First-principles data

Within DFT (r2SCAN), a (0 1 2)-oriented CaLaAgSeS2 surface (space group Pnma) is found to have a specific surface energy of 0.70 J/m2. In2Al3Sb5 (space group I-4m2) was studied in r²SCAN+rVV10, where its volume per atom equals 31.3 Å³ per atom. Lu3Fe2Si3 (space group Cmcm) was studied in r²SCAN+DMFT at 600 K with a fixed double counting, paramagnetic, from the conductivity under 0.5 eV, where its plasma energy from the DMFT conductivity integrated up to 0.5 eV equals 2.71 eV. Within DFT (r2SCAN), ScTi5N6 (space group C2/m) is found to have an electrical resistivity at 300 K of 24.1 μΩ cm. Li2ScTiB6 (space group P-6m2) was studied in anisotropic Eliashberg theory in r²SCAN, where its r2SCAN superconducting critical temperature from the anisotropic Eliashberg equations equals 34.9 K. Within DFT (r2SCAN), HgBe4Te4 (space group R3m) is found to have a shear modulus of elasticity of 14 GPa and a Young modulus of 38 GPa. Ca2Pt3O8 (space group R-3m) (temperature: 300) was studied in DFT (r2SCAN), where its c-axis lattice thermal conductivity at 300 K from the Boltzmann transport equation with r2SCAN equals 15.84 W/mK. Within Boltzmann equation in r²SCAN+U, with W's mass set to 96, WMo2O6 (space group P4_2/mnm) (temperature: 300, mass of: W, mass: 96.0) (remark: without scattering by spins) is found to have an orientation-averaged phonon thermal conductivity at 300 K from the Boltzmann transport equation using r²SCAN+U and a modified mass for one element of 28.08 W/mK, a κL along the highest-κL direction with one element's mass modified (BTE, r²SCAN+U, 300 K) of 28.79 W/mK, a lattice thermal conductivity along the least conductive direction at 300 K (BTE, r2SCAN+U, atomic mass of one element modified) of 26.68 W/mK, a ratio of highest to lowest directional lattice thermal conductivity at 300 K from the Boltzmann transport equation with r2SCAN+U and a modified atomic mass for one element of 1.08, an average κL without isotope scattering at 300 K (r2SCAN+U BTE, one element's mass changed) of 29.09 W/mK and a κ_lat(300 K) along the a axis from the BTE with r2SCAN+U force constants and mass substitution on one element of 28.79 W/mK. Within hybrid DFT (HSE06), kagome-staircase nickel orthovanadate is found to have an ω_max(Γ) in HSE06 without LO-TO splitting of 921 cm⁻¹, an IR intensity of the strongest mode (HSE06) of 2738 km/mol per formula unit, a total IR intensity per unit volume (HSE06) of 81.66 km/mol per Å³ and a relative contribution of the most intense peak to the total infrared intensity at the HSE06 level of 24 %. Experimentally, Ni3V2O8 (Cmce) has a highest zone-centre phonon of 885 cm⁻¹ (orthorhombic Kagome-staircase, powder, 300 K, FTIR transmission). Within DFT (r2SCAN), DyNiSn4 (space group Cmmm) is found to have an rms electron velocity at the Fermi level of 6.46 10⁵ m/s and an ωp,mid/ωp,min of 1.4. a (0 1 0)-oriented Ti2VC3 surface (space group Immm) was studied in DFT (r2SCAN), where its specific surface energy equals 1.53 J/m2. Within DFT (r2SCAN), ScAg3 (space group I4/mmm) (wavelength: 633, thickness: 10) is found to have a yellowness (b*) of 4, a CIELAB chroma C*ab of 7, a solar absorptance of a flat surface of 42 %, a daylight transmittance at a film thickness of 10 nm of 39 %, a width of the spectral range with hyperbolic behavior of 0.00 eV and a polarised reflectance contrast ΔR at 633 nm of 17 points. Within r²SCAN+rVV10, Pd3Te4 (space group R-3m) is found to have a shear modulus of elasticity of 25 GPa and a Young modulus of 67 GPa. Within hybrid DFT (HSE06), ramsdellite TiO2 (space group Pnma) is found to have a lattice thermal conductivity κa at 300 K (Boltzmann transport, HSE06 hybrid functional) of 4.13 W/mK, a κph,b (300 K, HSE06 BTE) of 9.17 W/mK, a c-axis lattice thermal conductivity at 300 K from the Boltzmann transport equation with HSE06 of 4.32 W/mK, a phonon mean free path at which the normalized cumulative κL reaches 0.5 (BTE with HSE06, T = 300 K) of 20.9 nm, an average lattice thermal conductivity without isotope scattering at 300 K from the Boltzmann transport equation using HSE06 of 5.89 W/mK and a four-phonon scattering fraction for heat-carrying phonons at 300 K (BTE, HSE06) of 13.5 %. In experiments on TiO2 (rutile, P42/mnm), the thermal conductivity is 8.8 W/(m K) (single crystal, in the basal plane, 313 K) and the thermal conductivity is 12.9 W/(m K) (along c, 298 K). Within HSE06, with r²SCAN's spin-orbit correction, MgInAlSnSb4 (space group I-4) (wavelength: 850, thickness: 1000, diameter: 20, bias: 1, gap: HSE06, bands: hse06) is found to have a calculated band gap energy Eg of the photodiode material of 0.87 eV. Mn3Te (space group P-1) was studied in DFT (r2SCAN) (remark: the magnetic order is undecided), where its largest atomic magnetic moment equals 3.87 Bohr magnetons, its saturation magnetic polarisation Js equals 0.00 T and its absolute value of the spin polarization at EF equals 0.00 %. Within DFT (r2SCAN), Re3ON (space group R-3m) is found to have a total magnetic moment per atom of 0.00 μB/atom. Within r²SCAN+rVV10, Cd2AuGaTe4 (space group I-42m) (temperature: 300) is found to have a c-axis lattice thermal conductivity at 300 K from the Boltzmann transport equation with r2SCAN of 0.56 W/mK. Within DFT (r2SCAN), a (0 1 0)-oriented Y3GeS2 surface (space group Immm) is found to have a specific surface energy of 0.78 J/m2. Cd2InSbS2 (space group Imm2) was studied in hybrid DFT (HSE06), where its ΔEf equals -0.53 eV per atom. a (0 1 1)-oriented FeCoB surface (space group Fmmm) was studied in DFT (r2SCAN), where its specific surface energy equals 2.68 J/m2. ScVC2 (space group P6_3/mmc) (spin-orbit: if heavy) was studied in DFT (r2SCAN), where its r2SCAN square-wire resistivity ρ (w = 8 nm, T = 300 K, any SOC correction included) equals 20.5 μΩ cm. Within HSE06+D3, caesium dichlorobromide (CsBrCl2) (space group P6_3/mmc) is found to have a ΔEf of -1.19 eV per atom. ScHf4MoTc2O (space group P4/mmm) was studied in DFT (r2SCAN), where its calculated VBM–CBM gap equals 0.00 eV.